MnRb6O4 (P63mc, #186); PBEsol (remark: not the ground state); E_form: -1.11 eV per atom
In5NAs4 (Cm, #8); PBE; E_form: -0.09 eV per atom
rock-salt ScSb; revPBE; E_form: -0.94 eV per atom; vs lab value: formation enthalpy = -224 kJ/mol (298 K, direct synthesis calorimetry)
VBaF5 (Pmma, #51); PBE+U; E_form: -3.68 eV per atom